1. Sn2GeSiO8 (space group Cmmm, no. 65), +4.5% equibiaxial strain in (001): SCAN theoretical Eg^dir 1.220 eV
2. GeSb2SeTe3, sheet, isotropic in-plane strain of +4%: r2SCAN meta-GGA theoretical Eg^dir 0.686 eV
3. HfSnS2Se2 (space group P3m1, no. 156): HSE03 theoretical Eg^dir 1.775 eV
4. lithium nitrate (space group R-3c, no. 167), [11-20] axis strained uniaxially by +1%: GW (G0W0@PBE) theoretical Eg^dir 7.094 eV
5. Mg2Zn3S5 (space group R3m): HSE06 hybrid DFT theoretical Eg^dir 3.476 eV
6. Rb2CaH2Cl2 (space group P4/mmm, no. 123): HSE06 hybrid DFT theoretical Eg^dir 4.949 eV
7. titanium dioxide (space group P42/nmc, no. 137): RPBE theoretical Eg^dir 2.680 eV; vs experimental value: TiO2 (anatase, I41/amd): smallest direct gap = 3.5 eV
8. B4 magnesium oxide, at 3 GPa: GW (G0W0@PBE) theoretical Eg^dir 5.815 eV; vs experimental value: MgO (magnesia, Fm-3m) at ambient pressure: band gap = 7.8 eV
9. KInSe2 (space group I-42d, no. 122), +1% equibiaxial strain in (001): HSE06@PBE theoretical Eg^dir 2.039 eV; vs experimental value: KInSe2 (C2/c): optical gap = 2.71 eV (at an unstated temperature, from a Tauc plot of absorption, on a film)
10. Mg2Cd3Hg3S8 (space group P222, no. 16): HSE06@PBE theoretical Eg^dir 1.865 eV
11. YLuAl2O6 (space group I-42m, no. 121), at 5 GPa: GGA-PBE theoretical Eg^dir 3.825 eV
12. ZnCdGaSc3O8 (space group R3m, no. 160): PBE0+D3(BJ)-ATM theoretical Eg^dir 5.071 eV